DFT results

Formula & Space group & System & measured & Theory & Remark & Top optical phonon [cm-1] \\
\hline
In2Ga3As4Sb & I-4m2 & - & - & PET-MAD-S 1.6 (machine-learned potential) & without LO-TO splitting & 258 \\
ordered Hg0.2Zn0.8Se0.2Te0.8 & R3m & - & - & GGA-PBEsol & without LO-TO splitting & 217 \\
LiThNSe & R-3m & +4.5% [11-20]/[1-100] shear strain & - & GGA-PBEsol & without LO-TO splitting & 557 \\
InAlNSb & R3m & - & - & r²SCAN & without LO-TO splitting & 586 \\
MgIn2SnAs4 & I-42m & - & - & MACE-MPA-0+D3(BJ) (machine-learned potential) & without LO-TO splitting & 305 \\
iron diantimonide & I4/mcm & cell parameters taken from FeBi2 & unstrained FeSb2 (orthorhombic Pnnm): highest zone-centre phonon 276.9 cm⁻¹ (single crystal, 5 K, infrared reflectance) & PET-OMat-S (machine-learned potential) & without LO-TO splitting & 85 \\
ordered In0.5Ga0.5BiO4 & P-1 & - & - & GGA-PBEsol & without LO-TO splitting & 663 \\
Al6As5Sb & P3m1 & (0001) plane strained biaxially by +1.5% & - & r²SCAN & without LO-TO splitting & 384 \\
InAl2NAs2 & P3m1 & - & - & PET-OMAD-S (machine-learned potential) & without LO-TO splitting & 664 \\
Ba4N2HCl & R-3m & - & - & r²SCAN & without LO-TO splitting & 734 \\
tetrachlorosilane & I-42m & cell parameters taken from SiBr4 & - & rVV10 & without LO-TO splitting & 554 \\
monoclinic arsenic(III) telluride & - & (001) plane strained biaxially by -1% & unstrained As2Te3 (alpha, monoclinic, C2/m): highest zone-centre phonon 200 cm⁻¹ (powder, 300 K, Raman spectroscopy) & r2SCAN+D3(BJ) & without LO-TO splitting & 204 \\
chalcostibite CuSbS2 & Pnma & at 2 GPa & CuSbS2 (chalcostibite, Pnma): highest zone-centre phonon 335 cm⁻¹ (film, Raman) & GGA-PBEsol & without LO-TO splitting & 358 \\
BaPdZn2 & R-3m & +2.4% biaxial strain in the (0001) plane & - & optB88-vdW & without LO-TO splitting & 144 \\
CaPdSn & P4/nmm & - & - & HSE & without LO-TO splitting & 187 \\
LaAuGa6 & P4/mmm & (100) plane strained biaxially by -2% & - & GGA-PBEsol & without LO-TO splitting & 265 \\
BaAl2O4 & I41/a & - & - & GGA-PBEsol & without LO-TO splitting & 702 \\
MgAcSiBr & R-3m & cell parameters taken from MgAcGeBr & - & HSE06+D3(BJ) & without LO-TO splitting & 341 \\
Heusler TaCo2Ga & - & (001) plane strained biaxially by -3.6% & - & PET-OMat-S (machine-learned potential) & without LO-TO splitting & 212 \\
Mn2Bi & P4/nmm & - & - & HSE & not the ground state; doubtful; without LO-TO splitting & 187 \\
YPb2SbO6 & C2/m & +1.5% [001]/[010] shear strain & - & r²SCAN & without LO-TO splitting & 737 \\
indium(II) telluride & P-3m1 & - & - & DFT-LDA & without LO-TO splitting & 203 \\
VPt & P4/mmm & (100) plane strained biaxially by +3% & - & r²SCAN & without LO-TO splitting & 190 \\
scandium sesquisulfide & R-3c & (11-20) plane strained biaxially by +0.8% & - & r²SCAN & without LO-TO splitting & 345 \\